Simulation summary

formula & symmetry & system & theory & volume [Å³/atom] & experiment \\
\hline
AlGa$_5$P$_4$As$_2$ & P3m1 & +1% uniaxial strain along [11-20] & DFT-PBEsol & 21.3 & - \\
NbTiLa$_2$Ge$_2$ & P$\bar{4}$m2 & -1% biaxial strain in the (001) plane & DFT-PBEsol & 22.3 & - \\
ordered In$_{0.75}$Ga$_{0.25}$Se$_{0.75}$S$_{0.25}$ & Cm & at 4 GPa & PET-MAD-S 1.6+D3(BJ) (machine-learned potential) & 24.8 & - \\
MgSeO4 & I-4 & - & rSCAN & 18.5 & - \\
Cd5MgS4Se2 & Pmm2 & - & WC & 25.7 & - \\
ZnRh$_2$Ir & I$\bar{4}$m2 & - & DFT-PBEsol & 13.5 & - \\
SiCl$_2$ & Pnma & - & SCAN+rVV10 & 26.9 & SiCl2 (C2/c): volume = 30.35 Å³/atom (293 K, diffraction) \\
MoTi$_3$C$_2$N$_2$ & Cmmm & - & r2SCAN+SOC & 9.8 & - \\
BiCdInCl$_6$ & P312 & - & PET-OMAD-S (machine-learned potential) & 30.9 & - \\
PbGeP$_2$ & I$\bar{4}$2d & - & MS0 & 24.0 & - \\
B3N2P & C222 & at 6 GPa & DFT-r2SCAN & 7.6 & - \\
Ga2PAs & P3m1 & - & DFT-r2SCAN & 21.5 & - \\
CoCrTa$_2$ & Fm$\bar{3}$m & - & MACE-MPA-0 (machine-learned potential) & 14.6 & - \\
PtAlS$_2$ & R$\bar{3}$m & - & DFT-PBEsol & 17.4 & - \\
SnSrSe$_2$ & R$\bar{3}$m & - & DFT-r2SCAN & 29.6 & - \\
Ga$_2$Ru & Fddd & - & revPBE0 & 14.1 & - \\
ordered AgIn$_{0.5}$Ga$_{0.5}$O$_2$ & P$\bar{3}$m1 & - & MS-B86bl & 13.7 & - \\
ordered CsAuTe$_{0.5}$Se$_{2.5}$ & C2 & - & PET-OMat-S (machine-learned potential) & 35.6 & - \\
Cu$_2$Pd$_3$Mg & P$\bar{3}$m1 & - & r2SCAN+rVV10 & 13.7 & - \\
TaTlSrBaO$_6$ & F$\bar{4}$3m & - & DFT-r2SCAN & 14.7 & - \\
MoTiC & R$\bar{3}$m & - & DFT-r2SCAN & 12.7 & - \\
ordered Hg$_{0.25}$Zn$_{0.75}$Se & Amm2 & - & DFT-HSE06 & 24.6 & - \\
CdAu & R$\bar{3}$m & - & DFT (LDA) & 17.7 & CdAu (Pm-3m): volume = 18.30 Å³/atom (diffraction) \\
SnLi$_2$MgSe$_4$ & I$\bar{4}$ & - & PBEsol+D3(BJ) & 24.2 & - \\